* TiTaCSi in #160: MACE-MPA-0 (machine-learned potential) (remark: without LO-TO splitting) highest zone-center phonon 547 cm-1
* GeSSe in #164: LDA (remark: without LO-TO splitting) highest zone-center phonon 381 cm-1
* ordered Hg₀.₅Zn₀.₅Te in #115, -1.5% uniaxial deformation along [001]: Stillinger-Weber (force field) (remark: without LO-TO splitting) highest zone-center phonon 261 cm-1
* IrRhAg₆ in #187: PET-OMAD-S (machine-learned potential) (remark: without LO-TO splitting) highest zone-center phonon 210 cm-1
* potassium lutetium sulfide in #166, at 1 GPa: r2SCAN (remark: without LO-TO splitting) highest zone-center phonon 292 cm-1 [measured: KLuS2 (R-3m) at ambient pressure: highest zone-centre phonon 287 cm⁻¹ (single crystal, 300 K, Raman)]
* InGa3As2Sb2 in P3m1, +2.4% biaxial strain in the (0001) plane: r2SCAN (remark: without LO-TO splitting) highest zone-center phonon 242 cm-1
* LaScIr₄ in #216: PET-OMat-S (machine-learned potential) (remark: without LO-TO splitting) highest zone-center phonon 215 cm-1
* YHF₂ in #123: PBEsol (remark: without LO-TO splitting) highest zone-center phonon 1359 cm-1